DFT results

| Crystal | Space group | System | experiment | Functional | Remark | Result |
|---|---|---|---|---|---|---|
| Ba3Pt7Ga2 | C2/m | (100) surface, 9.2 Å film | - | DFT-HSE06 | doubtful: it includes the strain energy of another functional's geometry | surface energy σ 1.03 J m⁻² |
| stannite-type Cu$_{2}$ZnSiS$_{4}$ | - | point defect $\mathrm{In_{Zn}}$, 1 in 4 | undoped Cu2ZnSiS4 (α, orthorhombic): band gap = 3.04 eV | DFT-HSE06 | - | calculated largest gap near E$_{F}$ 1.190 eV; calculated energy separation between the highest filled and lowest empty states 0.000 eV |
| Mg4Zn3 | P6/mmm | In substituting for Mg (14-fold site), 1 in 24 | - | vdW-DF-C09 | - | near-Fermi-level density of states (DOS, window half-width ≈ 0.4 eV) 0.313 states/eV per atom |
| Ir3 Zn1 | Imm2, no. 44 | (100) facet, 8.2 Å film | - | DFT-PBEsol | - | surface energy σ 2.91 J m⁻² |
| Cr1 Mn1 V4 | P4/mmm, no. 123 | point defect $\mathrm{Va_{V}}^{0}$ (next to 1 Cr, 4 Mn and 9 V), 24-atom cell | - | DFT-r2SCAN | - | near-Fermi-level density of states (DOS, window half-width ≈ 0.4 eV) 1.048 states/eV per atom |
| Fe3 Mn1 Nb4 | Im$\bar{3}$m, no. 229 | - | - | DFT-r2SCAN | - | mass density 8.513 g/cc; mean nearest-neighbour distance 2.660 angstrom; avg. distance from Mn to its 8 NNs 2.660 angstrom; avg. distance from Fe to its 8 NNs 2.660 angstrom |
| Al1 N1 | P4$_{2}$/mnm, no. 136 | - | Al1 N1 (wurtzite, P63mc): band gap = 6.2 eV (298 K) | r2SCAN+D3(BJ) | - | calculated E$_{gap}$ 4.59 eV |
| Co1 O8 Re2 | P$\bar{3}$m1, no. 164 | nanosheet, 2 layers | - | OFR2 | - | E$_{vac}$ − E$_{F}$ 6.61 eV |
| Mn2Au3Al | P4mm | neutral Al vacancy, 24-atom cell | - | DFT-PBEsol | - | near-Fermi-level density of states (DOS, window half-width ≈ 0.4 eV) 0.437 states/eV per atom; spin polarisation in the vicinity of the Fermi level -24.91 %; total magnetic moment per cell 32.81 Bohr magnetons; maximum site-projected spin moment 4.041 Bohr magnetons |
| Ca3ZnO | R-3m | In substituting for Zn, 1 in 7 | - | DFT-HSE06 | - | near-Fermi-level density of states (DOS, window half-width ≈ 0.4 eV) 0.397 states/eV per atom |
| MnAlSi | P4/nmm | Pb substituting for Al, 1 in 8 | - | DFT-r2SCAN | - | energy of substitution 2.41 eV |
| Au3 Mg2 Y3 Zn1 | Amm2, no. 38 | (010) facet, 19.5 Å film | - | BEEF-vdW | - | near-Fermi-level density of states (DOS, window half-width ≈ 0.2 eV) 0.838 states/eV per atom |
| Cd4ZnO5 | R3m | (11-20) surface, 7.0 Å film | Cd0.8Zn0.2O (alloy, Fm-3m): optical gap = 2.52 eV (film, Optical gap) | DFT-HSE06 | - | calculated minimum direct band gap 1.892 eV |
| Cs2Pt3Te4 | Fmmm | (110) surface, 12.1 Å film | - | DFT-r2SCAN | - | mean nearest-neighbour distance 2.870 angstrom; film thickness (nucleus to nucleus) 9.969 angstrom; minimum interatomic distance 2.518 angstrom |
| Bi2 Cl2 Mg1 Mn1 S4 | C2/m, no. 12 | point defect $\mathrm{v_{S}}^{0}$ (4-fold site), 30-atom cell | - | GW (G₀W₀@r2SCAN) | not the ground state | calculated largest gap near E$_{F}$ 1.789 eV; calculated energy separation between the highest filled and lowest empty states 1.789 eV |
| Ca1 Pb4 S5 | Immm, no. 71 | (010) facet, 8.8 Å film | - | LAK | - | ionization energy 4.63 eV |
| Al2TeSe | P3m1 | Zn substituting for Al (site 2 of 4), 1 in 16 | - | HSE06+D3(BJ) | - | calculated largest gap near E$_{F}$ 1.115 eV; calculated energy separation between the highest filled and lowest empty states 0.000 eV |
| stannite Cu$_{2}$ZnGeSe$_{4}$ | - | point defect $\mathrm{Pt_{Cu}}$, 1 in 8 | - | DFT-HSE06 | - | calculated energy separation between the highest filled and lowest empty states 0.000 eV |
| Ga1 O4 Ta1 | C2/m, no. 12 | (100) facet, 18.0 Å film | bulk Ga1 O4 Ta1 (P2/c): band gap = 4.61 eV (powder, diffuse reflectance) | DFT-HSE06 | - | calculated E$_{gap}$ 3.28 eV |
| NaCl-type TmAs | - | - | - | DFT-PBEsol | - | near-Fermi-level density of states (DOS, window half-width ≈ 0.2 eV) 4.785 states/eV per atom; Fermi-surface average of v$_{F}$ 0.789 10⁵ m/s; spin polarisation in the vicinity of the Fermi level -89.06 %; maximum site-projected spin moment 1.526 Bohr magnetons |
| Cr1 Mn1 O8 Sb2 | Cmmm, no. 65 | point defect $\mathrm{Mn_{Sb}}^{0}$, 24-atom cell | - | M11 | not the ground state | total magnetic moment per cell 16 Bohr magnetons; maximum site-projected spin moment 4.052 Bohr magnetons |
| Ag1 Y4 | I4/mmm, no. 139 | (101) facet, 10.4 Å film | - | DFT-r2SCAN | - | E$_{vac}$ − E$_{F}$ 2.84 eV |
| BiAs2S4 | P1 | Te substituting for As (site 4 of 4), 1 in 8 | - | DFT-PBEsol | - | energy of substitution 0.70 eV |
| C1 N2 Ti2 V1 | I4/mmm, no. 139 | point defect $\mathrm{Va_{V}}^{0}$, 30-atom cell, from the pure elements | - | r2SCAN+rVV10 | - | E$_{f}$ 3.72 eV |